First-principles data

| formula | space group | system | experiment | theory | remark | result |
|---|---|---|---|---|---|---|
| TiTe2 | - | 2D sheet | - | r2SCAN | - | density of states within about 0.2 eV of the Fermi level 0.415 states/eV per atom |
| PtPdGeSi | Pm, #6 | - | - | AM05 | - | density of states within about 0.2 eV of the Fermi level 0.261 states/eV per atom |
| Ni4FeGa5 | P4/mmm | - | - | PBEsol | - | density of states within about 0.2 eV of the Fermi level 0.487 states/eV per atom |
| PuSe2 | P4/nmm, #129 | - | - | r2SCAN | - | density of states within about 0.2 eV of the Fermi level 0.649 states/eV per atom; spin polarisation near the Fermi level 77.18 %; largest spin moment on one atom 5.018 μB |
| U2Zr | P6/mmm | - | - | PBEsol | - | density of states within about 0.2 eV of the Fermi level 1.977 states/eV per atom; mean Fermi velocity 2.003 10⁵ m/s |
| MoCoNi2Si5 | Imm2, #44 | -1% equibiaxial strain in (100) | - | PBEsol | - | density of states within about 0.2 eV of the Fermi level 0.549 states/eV per atom; energy relative to the unstrained cell 2.888 meV/atom; mean in-plane stress, positive in tension -3.448 GPa |
| MnS2 | P-3m1, #164 | +3.6% equibiaxial strain in (0001) | unstrained MnS2 (Pa-3): ordered moment 5 μB (for Mn, 4.2 K) | MVS | - | density of states within about 0.2 eV of the Fermi level 0.210 states/eV per atom; mean Fermi velocity 4.107 10⁵ m/s; spin polarisation near the Fermi level 84.12 %; largest spin moment on one atom 3.427 μB |
| Zr4HfC4 | I4/m | - | - | HISS+SOC | - | density of states within about 0.2 eV of the Fermi level 0.212 states/eV per atom |
| BaZnSb2 | I4/mmm, #139 | - | - | HSE06 | - | density of states within about 0.2 eV of the Fermi level 0.109 states/eV per atom |
| Pd2Se3 | R-3m, #166 | at the lattice parameters of Pd2Te3 | - | r²SCAN+rVV10 | - | density of states within about 0.2 eV of the Fermi level 0.663 states/eV per atom; elastic constant C11 26.81 GPa; elastic constant C12 -6.18 GPa; elastic constant C13 -25.81 GPa; elastic constant C33 -25.94 GPa; elastic constant C44 4.62 GPa |
| Ca2ZnSb2 | C2/m | - | - | vdW-DF-C09 | - | density of states within about 0.2 eV of the Fermi level 0.123 states/eV per atom |
| Zr4Ir2Co | R-3m | -2% biaxial strain in the (0001) plane | - | r2SCAN | - | density of states within about 0.2 eV of the Fermi level 0.526 states/eV per atom; spin polarisation near the Fermi level 28.03 %; largest spin moment on one atom 1.460 μB |
| Mg2InO4 | I4/mmm, #139 | - | - | PBEsol | - | density of states within about 0.2 eV of the Fermi level 0.864 states/eV per atom |
| TiReSe4 | - | 2D sheet | - | PBEsol | - | density of states within about 0.2 eV of the Fermi level 0.433 states/eV per atom |
| TcCuF6 | R-3, #148 | -1.5% equibiaxial strain in (0001) | - | r2SCAN | doubtful: the average over energy may be far from the value at the Fermi level itself, and can even change the other way | density of states within about 0.2 eV of the Fermi level 1.466 states/eV per atom |
| Co2PdAl4 | Imm2, #44 | - | - | r2SCAN | - | density of states within about 0.2 eV of the Fermi level 0.480 states/eV per atom; shear modulus (Hill average) 55.98 GPa; Young's modulus (Hill average) 149.1 GPa; Poisson's ratio (Hill average) 0.332; longitudinal speed of sound in a polycrystal 6.099 km/s; transverse speed of sound in a polycrystal 3.059 km/s |
| V3CuN | Pm-3m | - | - | WC | - | density of states within about 0.2 eV of the Fermi level 1.037 states/eV per atom |
| Zr2V2B3 | C2/m, #12 | at the lattice parameters of Zr2V2C3 | - | LDA | - | density of states within about 0.2 eV of the Fermi level 0.820 states/eV per atom |
| Zr6GeP2 | P-62m, #189 | - | - | r²SCAN+SOC | - | density of states within about 0.2 eV of the Fermi level 0.286 states/eV per atom |
| V6Cu3Ag | Amm2, #38 | -1% equibiaxial strain in (100) | - | r2SCAN | - | density of states within about 0.2 eV of the Fermi level 0.738 states/eV per atom; energy relative to the unstrained cell 2.790 meV/atom; mean in-plane stress, positive in tension -3.399 GPa |
| Zr2AlO | P6_3/mmc, #194 | - | - | PBEsol | - | density of states within about 0.2 eV of the Fermi level 0.652 states/eV per atom; shear modulus (Hill average) 78.66 GPa; Young's modulus (Hill average) 200.7 GPa; elastic constant C11 235.2 GPa; elastic constant C12 76.34 GPa; elastic constant C13 122.7 GPa |
| Co4PtNi | P-6m2, #187 | - | - | LDA | - | density of states within about 0.2 eV of the Fermi level 0.817 states/eV per atom; spin polarisation near the Fermi level -58.51 %; largest spin moment on one atom 1.709 μB; magnetocrystalline anisotropy (positive for an easy axis) 0.065 meV/atom; magnetocrystalline anisotropy per volume (positive for an easy axis) 0.942 MJ/m³; orbital moment of the most magnetic element 0.071 μB |
| NbWCN | Pm, #6 | - | - | PBEsol | - | density of states within about 0.2 eV of the Fermi level 0.300 states/eV per atom |
| L10 NiPt | P4/mmm | +1.2% biaxial strain in the (100) plane | unstrained Ni0.5Pt0.5 (alloy, Fm-3m): ordered moment 0.28 μB (for Ni, magnetic diffuse neutron scattering) | PBEsol | - | density of states within about 0.2 eV of the Fermi level 1.552 states/eV per atom; mean Fermi velocity 3.096 10⁵ m/s; spin polarisation near the Fermi level -45.49 %; largest spin moment on one atom 0.687 μB; energy relative to the unstrained cell 4.746 meV/atom; mean in-plane stress, positive in tension 4.855 GPa |